Simulation summary

We ran GFN1-xTB (tight binding) on Cu4LiI5 [R-3m] and found that its stiffness matrix element C33 is 91.34 GPa, its stiffness matrix element C44 is 29.42 GPa, its polycrystalline Poisson's ratio ν (Hill average) is 0.304, its longitudinal wave speed c$_L$ in a polycrystal is 4.030 km s⁻¹, its speed of sound (shear waves, polycrystal) is 2.140 km s⁻¹ and its Debye temperature Θ$_D$ from the average sound velocity is 244.8 K.

We ran DSH on ordered Mg$_{0.25}$Cd$_{0.25}$Zn$_{0.5}$Te [#160] and found that its calculated energy gap is 2.40 eV.

When AlNbZrC [#186] is calculated with PBEsol+DMFT, the calculated energy gap is 0.00 eV.

When In3GaP3As [Pm] (at 6 GPa) is calculated with DFT-r2SCAN (remark: without LO-TO splitting), the highest optical phonon frequency at Γ is 383 cm⁻¹.

We ran DFT-r2SCAN on ordered CuZn$_{0.5}$Cd$_{0.5}$VO$_4$ [#12] (+4.5% biaxial (001) strain at constant perpendicular cell length) (remark: doubtful: two programs disagree under PBEsol) and found that its average nearest-neighbor distance ⟨d$_{NN}$⟩ is 1.829 Å.

When NbMo4Pt2Rh [P-4m2] is calculated with HISS, the calculated energy gap is 0.00 eV.

In experiments on TiSe2 (P-3m1), the volume is 21.80 Å³/atom (diffraction). When TiSe$_2$ [#14] is calculated with optB88-vdW, the average volume per atom is 21.4 Å³ per atom.

When InScRbCsO$_4$ [#10] is calculated with DFT-HSE06, the calculated lowest direct bandgap is 4.403 eV.

When ordered In$_{0.5}$Ga$_{0.5}$S$_{0.25}$Se$_{0.75}$ [#6] (-3% biaxial (001) strain at constant perpendicular cell length) is calculated with HSE06+D3(BJ) (remark: without LO-TO splitting), the highest optical phonon frequency at Γ is 333 cm⁻¹.

When Heusler GaCo$_2$Ta is calculated with PBEsol+SOC, the net magnetization is 0.49 Bohr magnetons per atom.

When the sodium potassium titanium sulfide NaK3TiS4 [#215] (at the lattice parameters of NaAg3TiS4) is calculated with DFT-PBEsol, the frequency of the lowest Γ-point optical mode (negative values denote imaginary frequencies) is -165.0 cm⁻¹ and the n$_e$ − n$_o$ is 0.000.

We ran DFT (LDA) on PdTiGe [#189] (biaxially strained by +3.6% in the (0001) plane) and found that its mean density of states in a window of roughly ±0.2 eV centred on E$_F$ is 0.442 states/eV per atom, its E(ε) − E(0) is 17.61 meV/atom and its ⟨σ$_∥$⟩ (tension positive) is 4.841 GPa.

We ran DFT-HSE06 on Ca3NP [P63/mmc] and found that its calculated lowest direct bandgap is 1.390 eV.

We ran WC on L21 AlNi$_2$Ta and found that its formation energy from the elements is -0.49 eV atom⁻¹.

When BiFePbSrO$_6$ [#216] (same cell size and shape as SrPbFeNbO$_6$) is calculated with SCAN, the mean density of states in a window of roughly ±0.2 eV centred on E$_F$ is 0.070 states/eV per atom, the spin polarization near the Fermi level is 41.39 % and the largest on-site spin moment is 4.024 Bohr magnetons.

We ran DFT-PBEsol on Ca$_2$SrBaSb$_2$O [#107] (biaxially strained by -1.2% in the (001) plane) and found that its average volume per atom is 27.8 Å³ per atom.